Computed values

Q: What does PET-MAD-S 1.6 (machine-learned potential) give for Rb2PtI6 (Fm-3m)?
A: The mean atomic volume is 40 A^3/atom.
In experiments on it, the volume is 39.20 Å³/atom (diffraction).

Task: estimate the DFT-LDA result for the (001) surface of PtSiZr (Pnma, #62) (film thickness 3.8 Å).
Answer: computed band gap 0.0 eV

Q: What does GGA-PBEsol give for a F-on-O substitution (next to 3 Mg and 3 Zn) in ordered Mg0.75Zn0.25O (R-3m, #166) (sublattice concentration 1/16)?
A: The length of lattice vector a is 3.009 angstrom, the c is 29.64 angstrom, the average distance from the impurity site to the 6 nearest atoms is 2.239 angstrom and the lattice volume change on a per-atom basis is 2.561 %.

Task: estimate the GGA-PBEsol result for a N-on-O substitution (site 1 of 3) in ordered PbZr0.5Ti0.5O3 (I4mm, #107) (N doping level: 8.33%) (remark: doubtful: the cells may differ in a second way, such as a distortion that only some of them made, so their differences needn't come from the stated change).
Answer: length of lattice vector a 5.731 angstrom, c 8.183 angstrom and average distance from the impurity site to the 2 nearest atoms 2.099 angstrom

Task: estimate the DFT-LDA result for Al2CoMn (P4/mmm, #123).
Answer: density of electronic states g(E) within roughly 0.4 eV on either side of the Fermi level 0.738 states/eV per atom, spin polarization near the Fermi level -49.80 % and largest on-site spin moment 1.904 μ_B

Task: estimate the GGA-PBEsol result for a neutral Sb vacancy (next to 1 Al and 3 In) in InAlSb2 (R3m) (28-atom cell) (remark: doubtful).
Answer: cell spin magnetic moment 0.158 μ_B and largest on-site spin moment 0.011 μ_B

Task: estimate the HSE03 result for the (11-20) surface of InO3Sc (R3c, #161) (film thickness 10.8 Å).
Answer: electron affinity χ 4.1 eV

Q: What does GGA-PBEsol give for a neutral Mo-on-Be antisite (site 1 of 2) in C14 Be2Mo (P63/mmc) (36-atom cell)?
A: The maximum host-atom displacement Δr_max is 0.126 angstrom.

Q: What does GGA-PBEsol give for ordered Ba0.5Sr0.5ZrO3 (P4/mmm, #123) (remark: doubtful)?
A: The c is 8.313 angstrom.

Task: estimate the GGA-PBEsol result for the (010) surface of HfRu4Si4Sr (C2/m, #12) (film thickness 6.2 Å).
Answer: WF 4.3 eV

Q: What does DFT-LDA give for the (110) surface of Mn2FeNi (P4mm) (3.5 Å film) (remark: doubtful: it includes the strain energy of another functional's geometry)?
A: The surface energy γ is 3.7 J m⁻².

Q: What does GGA-PBEsol give for Zr substituting for Ti in Ti2WSi6 (C222) (1 in 8)?
A: The length of lattice vector a is 4.695 angstrom, the b is 8.133 angstrom, the c is 6.498 angstrom, the average distance from the impurity site to the 10 nearest atoms is 2.703 angstrom and the lattice volume change on a per-atom basis is 1.472 %.